Within HSE06+D3, Be1 Cd3 Se4 in I-42m, No. 121 is found to have a magnetic moment of 0.00 μB/atom.
Bi2 Rh3 Sn1(310) surface in Cmcm, No. 63 was studied in r2SCAN, where its surface energy γ equals 1.01 J/m^2.
Within r2SCAN, As1 Sc5 Te5 in C2/m, No. 12 is found to have a ΔE_f of -1.44 eV per atom.
Pd1 S6 Ta2 in C2/m, No. 12 was studied in the study of doping limits (r²SCAN+rVV10, against HSE06's band edges), where its n-type doping limit (E_CBM − E_F) equals -0.97 eV, its VBM-referenced Fermi energy at the hole-doping limit equals -0.34 eV and its lower of the two doping limits, each measured into the gap from its band edge equals -0.97 eV.
Within r²SCAN+D4, Ge2 Te3(0001) surface in P-31m, No. 162 is found to have a surface energy γ of 0.10 J/m^2.
Within r2SCAN, Ni2 P2 Sm1(116) surface in I4/mmm, No. 139 (NSP calculation) is found to have a work function φ of 3.68 eV.
Within r2SCAN, a neutral tantalum vacancy (VTa) in beta-TaON (Ta-rich chemical potentials) is found to have a defect formation enthalpy ΔH_f of 11.15 eV.
In8BiAs7 in F-43m was studied in PBEsol, where its ρ equals 5.85 g/cm^3, its energy above the lowest-energy combination of other phases equals 31 meV/atom and its DOS at E_F equals 0.01 per eV per atom.
Zn4Se3S in R3m was studied in r2SCAN, where its average volume per atom equals 21.9 Å^3/atom.
Within derived from HSE06, and from the study of doping limits (r²SCAN, against HSE06's band edges), Ca2 Hf1 O4 in Pbam, No. 55 is found to have a width of the Fermi-level window between the doping limits of 3.76 eV.
Al2 Co4 Cr1 Fe1 in R-3m, No. 166 was studied in r2SCAN, where its maximum local magnetic moment equals 2.91 Bohr magnetons, its saturation magnetisation μ_0M_s equals 1.03 T, its spin polarization ratio at the Fermi energy (absolute value) equals 70 % and its energetic preference for ferromagnetism over the lowest-lying alternative ordering equals 76 meV per magnetic atom.
Within HSE06, CdAl4O7 in C2/c is found to have a computed energy band gap of 4.92 eV.
Within r2SCAN, Ba1 Ga2 Mg5(010) surface in Immm, No. 71 (remark: on (010), next to Ba and Ga) is found to have a r2SCAN activation energy for H2 dissociation from the gas phase of 0.481 eV, a r2SCAN final-state (FS) energy of H2 split into neighbouring adsorbates of -0.16 eV and a r2SCAN saddle-point energy for H2 dissociation of 0.48 eV.
Within r²SCAN+U, Ni2 O3 in R-3c, No. 167 is found to have a bulk modulus B_0 of 205 GPa.
Within r²SCAN+rVV10, Ag2 Cd1 Se4 Sn1(001) surface in Pm, No. 6 is found to have a surface energy γ of 0.31 J/m^2.
Ruddlesden-Popper Sr2TiO4 in I4/mmm, No. 139 was studied in HSE06, where its computed direct gap E_g^dir equals 3.71 eV and its computed energy gap including spin-orbit interaction equals 3.52 eV. As measured, it has a band gap of 3.52 eV (powder, 295 K, diffuse reflectance).
Within r²SCAN+rVV10, antiperovskite La3InO in Pm-3m is found to have a ΔE_f of -1.63 eV per atom.
Ge2 Ta3 in P4/mbm, No. 127 was studied in PBEsol, where its shear modulus equals 95 GPa and its Young's modulus equals 247 GPa.
Within HSE06, Ga2 O4 V1 in P4122, No. 91 is found to have a ΔE_f of -2.14 eV per atom.
Hf1 Rh1 Sn1 in P-62m, No. 189 was studied in r2SCAN, where its ρ equals 11.89 g/cm^3, its energy above the lowest-energy combination of other phases equals 17 meV/atom, its cohesion energy equals 5.78 eV per atom and its DOS at E_F equals 0.25 per eV per atom.
Within r2SCAN, Mg3 O6 W1 in R-3, No. 148 is found to have an average volume per atom of 10.9 Å^3/atom.
Within r2SCAN, Co1 Fe3 Ga1 in Cm, No. 8 (remark: 45% if the elements aren't told apart) is found to have a Wulff area ratio A_{hkl}/A_total for the dominant form of 16 %.
Within r²SCAN+rVV10, Ge4 Li1 Mg8 in Pm-3m, No. 221 is found to have an average volume per atom of 20.3 Å^3/atom.
Li1 Pd1 Te1(110) surface in F-43m, No. 216 was studied in RPBE, where its hydrogen adsorption energy calculated with the RPBE functional equals 0.34 eV, its sulfur adsorption energy calculated with the RPBE functional equals 0.22 eV and its hydrogen adsorption energy minus sulfur adsorption energy calculated with the RPBE functional equals 0.13 eV.